Computed values

Compound; Space group; Functional; Calculated bandgap including spin-orbit coupling [eV]; experiment
MoS2; P6_3/mmc, #194; dielectric-dependent hybrid r2SCAN; 1.34; -
GaSb; F-43m; dielectric-dependent hybrid r2SCAN; 0.60; band gap 0.7 eV (zincblende, 300 K)
AgGaTe2; I-42d, #122; HSE06; 1.07; band gap 1.32 eV
ZnGeP2; I-42d, #122; HSE06; 1.87; band gap 2.2 eV (chalcopyrite, 298 K)
InGaP2; P-4m2, #115; HSE06; 1.80; InGaP2 (alloy, F-43m): band gap 1.9 eV (295 K)
BaTiO3; P4mm; dielectric-dependent hybrid r2SCAN; 3.67; BaTiO3 (perovskite): band gap 3.2 eV (approximate, undoped)
ZnO; P6_3mc, #186; HSE06; 2.54; ZnO (phase not stated): band gap 3.37 eV (intrinsic ZnO)
CuInTe2; I-42d; dielectric-dependent hybrid r2SCAN; 0.80; band gap 0.95 eV